At the r²SCAN level, ZnSnF6(10-10) surface in R-3, #148 (7.6-Å-thick slab) shows a surface energy γ of 0.81 J/m2.
At the HSE level, Ca2InBi5 in I4/mmm, #139 shows a density of states within about 0.4 eV of the Fermi energy of 0.431 states/eV per atom.
According to HSE, the (110) surface of Rh2CoSe6 in C2/m (3.6 Å film) (remark: doubtful: it includes the strain energy of another functional's geometry) has a surface energy γ of 0.76 J/m2.
At the r2SCAN+rVV10 level, β-TiCu4(001) surface (19.2-Å-thick slab) shows an E_vac − E_F of 4.87 eV.
At the SCAN+rVV10 level, bcc Ta(001) surface (4.9-Å-thick slab) (remark: doubtful: it includes the strain energy of another functional's geometry) shows a surface energy γ of 2.78 J/m2. Experiment gives Ta (Im-3m) a mean surface energy of 2.5 J/m² (at the melting point).
At the B3LYP level, MgLa2GeO6 in R-3, #148 shows a computed widest DOS gap near the Fermi level E_F of 6.465 eV and a computed energy of the lowest unoccupied state relative to the highest occupied state of 6.465 eV.
At the MACE-MPA-0 (machine-learned potential) level, Cu3S2Cl2 in I213, #199 shows an enthalpy of formation of -0.28 eV atom⁻¹.
According to r²SCAN, a (110) thin film of IrCo2Al (around 7 angstroms thick, outermost aluminum swapped out for copper) has a density of states within about 0.2 eV of the Fermi energy of 0.659 states/eV per atom, a spin polarization near the Fermi level of -38.55 % and a largest single-site spin moment (m_max) of 2.030 Bohr magnetons.
According to MS1, La2GeS5 in Pbam, #55 (remark: doubtful: it includes the strain energy of another functional's geometry) has an enthalpy of formation of -1.51 eV atom⁻¹.
According to DFT-LDA, Fe on the Co site (Fe_Co) in ScCoTiSi2 in C2/m, #12 (substituted fraction x = 1/6) (remark: doubtful: it includes the strain energy of another functional's geometry) has a substitution energy E_sub of 0.31 eV.
According to r2SCAN+SOC, Ga4AlPSb4(11-20) surface in R3m, #160 (8.5-Å-thick slab) (remark: doubtful: it includes the strain energy of another functional's geometry) has a surface energy γ of 0.53 J/m2.
At the r2SCAN+rVV10 level, Tc on the Mn site (Tc_Mn) in Rb2NaMnO4 in P21/m, #11 (substituted fraction x = 1/4) (remark: doubtful: the cell isn't fully relaxed) shows a total magnetic moment per cell of 4 Bohr magnetons and a largest single-site spin moment (m_max) of 1.543 Bohr magnetons.
At the BEEF-vdW level, In on the Mn site (In_Mn) in orthorhombic MnAl6 (substituted fraction x = 1/4) shows a density of states within about 0.4 eV of the Fermi energy of 0.414 states/eV per atom.
According to GGA-PBEsol, MnFeNi6 in P4/mmm, #123 has a density of states within about 0.4 eV of the Fermi energy of 0.912 states/eV per atom, a spin polarization near the Fermi level of -15.05 %, a Voigt–Reuss–Hill shear modulus of 108.4 GPa, a Hill-averaged Young's modulus of 277.9 GPa, an elastic stiffness c11 of 301.3 GPa and an elastic stiffness c12 of 171.6 GPa.
According to DFT-LDA, Ta3W2Mo3(010) surface in Immm, #71 (4.5-Å-thick slab) (remark: doubtful: it includes the strain energy of another functional's geometry) has a surface energy γ of 3.40 J/m2.
At the r2SCAN+rVV10 level, MgTi4N5(001) surface in Immm, #71 (14.9-Å-thick slab) shows a surface energy γ of 3.46 J/m2.
At the DFT-LDA level, a two-dimensional structure of MgGeO3 in P21/m, #11 (2-layer stack) shows an IP of 8.22 eV.
At the HSE level, HfPo(10-10) surface in P63/mmc, #194 (6.4-Å-thick slab) shows an electron affinity (EA) of 3.49 eV.
At the SOGGA level, a neutral missing vanadium atom (Va_V) (site 4 of 5) in V11Ir in C2/m, #12 (in the vanadium-rich limit, using a cell of 24 atoms) (remark: doubtful: it includes the strain energy of another functional's geometry) shows a formation energy of 3.63 eV.
According to r2SCAN+SOC, HfSb2 in I4/mcm, #140 has a density of states within about 0.4 eV of the Fermi energy of 0.288 states/eV per atom.
According to r²SCAN, Zr2CuGe4(001) surface in Cmcm, #63 (5.6-Å-thick slab) has a surface energy γ of 1.63 J/m2.
According to HISS, Mg2ZnSi(010) surface in Amm2, #38 (11.7-Å-thick slab) has a density of states within about 0.2 eV of the Fermi energy of 0.279 states/eV per atom.
At the HSE level, a neutral missing Pt atom (v_Pt) (12-fold site) in Pt2PdAl in Fmmm, #69 (32-atom supercell, elemental reference states) (remark: doubtful: it includes the strain energy of another functional's geometry) shows a formation energy of 2.08 eV.
According to r²SCAN, Sb substituting for S (site 1 of 3) in Li3PS4 in Pmn21 (1 in 16) has a total magnetic moment per cell of 1 Bohr magnetons and a largest single-site spin moment (m_max) of 0.309 Bohr magnetons.
At the HSE03 level, the (11-20) surface of Sc4Pd2NiZn in R-3m (4.6 Å film) shows a computed energy band gap of 0.00 eV.
According to GGA-PBEsol, a neutral Bi-on-Mg antisite (Bi_Mg) (site 2 of 2) in Mg2RhBiO6 in R3, #146 (supercell of 40 atoms) has a density of states within about 0.4 eV of the Fermi energy of 0.306 states/eV per atom.
According to MS0, a neutral In-on-Sb antisite (In_Sb) in In4PAsSb2 in P-4m2, #115 (supercell of 32 atoms) has a computed energy of the lowest unoccupied state relative to the highest occupied state of 0.000 eV.
According to HSE, neutral H in an interstitial position (H_i) in ZrInSb2 in Amm2, #38 (24-atom supercell, elemental reference states) (remark: doubtful: it includes the strain energy of another functional's geometry) has a formation energy of 0.76 eV.
According to r2SCAN+rVV10, a neutral Xe interstitial in Y3Fe4Si4 in I-43m (33-atom cell, from the pure elements) has a formation energy of 9.15 eV.
At the HSE level, Ba2In2O5 in C2/m, #12 shows a computed energy band gap of 3.18 eV. In the lab, Ba2In2O5 (Ima2) shows an optical gap of 2.94 eV (at an unstated temperature, by diffuse reflectance spectroscopy, on a polycrystal).
At the EAM (force field) level, Ti3W(001) surface in Cmcm, #63 (4.4-Å-thick slab) shows a surface energy γ of 1.57 J/m2.
According to r²SCAN, Al on the Si site (Al_Si) (site 7 of 10) in SnGeSi10 in Pmm2, #25 (substituted fraction x = 1/20) has a substitution energy E_sub of 0.73 eV.